First-principles data

GGA-PBEsol predicts that a sheet of GaBCO has an average in-plane Young's modulus of the sheet of 241.2 N/m.

HSE06 predicts that LaTiNO2 (space group I212121) has a computed bandgap of 2.3 eV.

PBE+D3(BJ) predicts that Hf5S8Se2 (space group P-3m1) has a computed minimum direct band gap of 1.297 eV.

LDA predicts that SnSi2S (space group Cm) (at 1.5 GPa) has a cell volume per atom of 20 Å³/atom.

PET-OMAD-S (machine-learned potential) predicts that ordered Hf0.25Ti0.75O2 (space group Cm) ((001) in-plane biaxial strain of -0.75%) has a cell volume per atom of 12 Å³/atom.

SevenNet-l3i5+D3(BJ) (machine-learned potential) predicts that GaAl2B3N6 (space group Cm) (+1.5% axial strain in the [010] direction) has a cell volume per atom of 9 Å³/atom.

PET-OMAD-S+D3(BJ) (machine-learned potential) predicts that AgInPCl (space group P3m1) ((10-10) in-plane biaxial strain of +3%) has a minimum optical phonon frequency ω_min at the Γ point (imaginary modes negative) of 35.98 cm-1.

Measurements on YPt3 (Pm-3m) find a volume of 16.84 Å³/atom (diffraction). r²SCAN+rVV10 gives AuCu3-type YPt3 a cell volume per atom of 17 Å³/atom.

As measured, unstrained SrTiO3 (Pm-3m) has a volume of 11.91 Å³/atom (diffraction). GGA-PBE predicts that cubic SrTiO3 (space group Pm-3m) (-1% biaxial strain in the (111) plane) has a cell volume per atom of 12 Å³/atom.

HSE06@PBE gives InGaAl2N4 (space group P-6m2) a computed minimum direct band gap of 2.889 eV.

r²SCAN predicts that FePt2Ni4 (space group R-3m) has a D(E) averaged from about 0.2 eV below to about 0.2 eV above EF of 1.028 states/eV per atom, an electron spin polarization in an energy window around EF of -70.42 % and a largest local spin magnetic moment μ_spin of 3.164 Bohr magnetons.

Experimentally, WC (P-6m2) has a Poisson's ratio of 0.22 (298 K), a longitudinal speed of sound of 6.89 km/s (ultrasonic) and a transverse speed of sound of 4.18 km/s (ultrasonic). Experimentally, WC (hexagonal, P-6m2) has a Debye temperature of 493 K (calorimetric, computed per mole of metal atoms, not per mole of all atoms, low-temperature specific heat). PET-MAD-S 1.6 (machine-learned potential) predicts that WC (space group P63mc) has an elastic stiffness c44 of 17.49 GPa, a ν (Hill average) of 0.433, a longitudinal wave speed cL in a polycrystal of 4.886 km s⁻¹, an isotropic aggregate VS of 1.683 km s⁻¹ and a Debye temperature from elastic wave velocities of 245.2 K.